{"formula": "NiAs-type SnIr", "sg": "P6_3/mmc, No. 194", "xc": "DFT-PBEsol", "near-Fermi-level density of states (DOS, window half-width ≈ 0.2 eV) [states/eV per atom]": 0.390, "average Fermi velocity [10⁵ m/s]": 7.810}
{"formula": "Fe2CaP2", "sg": "I4/mmm, No. 139", "case": "(101) face, 3.6 Å thick film", "xc": "MACE-MPA-0 (machine-learned potential)", "surface energy per unit area [J m-2]": 1.63}
{"formula": "CdAlGaTe4", "sg": "I-4", "xc": "DFT-PBEsol", "mean atomic volume [Å³ per atom]": 31.5}
{"formula": "ZrPI", "case": "2D sheet", "xc": "DFT-PBE", "remark": "doubtful", "CBM depth below vacuum [eV]": 4.77}
{"formula": "rock-salt ZnO", "sg": "Fm-3m", "xc": "rigid-ion Morse (force field)", "mean atomic volume [Å³ per atom]": 9.1, "experiment": "ZnO (P63mc): volume 11.90 Å³/atom (293 K, diffraction)"}
{"formula": "FeTi2Hf", "sg": "P4/mmm, No. 123", "xc": "WC", "remark": "doubtful: it includes the strain energy of another functional's geometry", "enthalpy of formation [eV per atom]": -0.15}
{"formula": "KNaSbNbO6", "sg": "F-43m, No. 216", "xc": "DFT-PBE", "computed maximum bandgap in the neighbourhood of the Fermi energy [eV]": 2.238, "computed HOMO-LUMO energy gap ΔEHL [eV]": 2.238}
{"formula": "Ga5P2As3", "sg": "Imm2, No. 44", "case": "(100) face, 5.9 Å thick film", "xc": "PBEsol+D3", "CBM depth below vacuum [eV]": 4.91}